[r²SCAN] dicalcium silicide (P63/mmc, hexagonal): density = 2.31 g/cm³, energy above competing phases = 54 meV/atom, cohesive energy = 3.44 eV/atom, states at Fermi level = 0.06 per eV per atom; vs experiment: Ca2Si (Pnma): density 2.12 g/cm³ (X-ray density)
[VASP (PBE, initial state)] Si–O–Si(O)(O) dimer capped with H2N (left) and CH3 (right) at +1.5% applied strain: Si 2p shift of the left atom = 0.60 eV, Si 2p shift of the right atom = 1.30 eV
[GGA-PBEsol] Y3Si5-contacted silicon with 1/3 Ga occupancy of plane 1 at a doping level of 2.5×10²⁰/cm³: work of separation = 2.95 J/m²
[GGA-PBE] Cs7Li2Si2O8 (100) (P-1, triclinic): surface energy = 0.04 J/m2
[GGA-PBE] cesium niobium rhodium arsenide CsNbRh5As2 (P4/mmm, tetragonal), (001) slab: surface energy = 0.23 J/m2
[our DFT code (PBEsol)] Si: silicon with 2 Cu and 1 H added, in charge state −1, structure 1338ae: energy from the start = 0.34 eV
[r2SCAN+rVV10] 6R-TaSe2 (R3m): volume = 22.2 Å³/atom; vs experiment: TaSe2 (P63/mmc): volume 21.58 Å³/atom (diffraction)
[r²SCAN] indium hafnium tantalum oxide InHf2TaO8 (C2/c, monoclinic): calculated least direct gap = 4.55 eV
[r²SCAN] alpha-zinc metaphosphate: volume = 11.4 Å³/atom; vs experiment: volume 11.31 Å³/atom (diffraction)
[r²SCAN] β-tin tungstate: volume = 16.6 Å³/atom; vs experiment: SnWO4 (Pnna): volume 13.65 Å³/atom (diffraction)
[r²SCAN] Sr2CuO2Br (R-3m): net magnetic moment = 0.00 μB/atom
[HSE06] La2SbO2 (Cmce): calculated band gap = 0.99 eV; vs experiment: La2SbO2 (anti-ThCr2Si2 type tetragonal, I4/mmm): band gap 0.17 eV (film, optical absorption)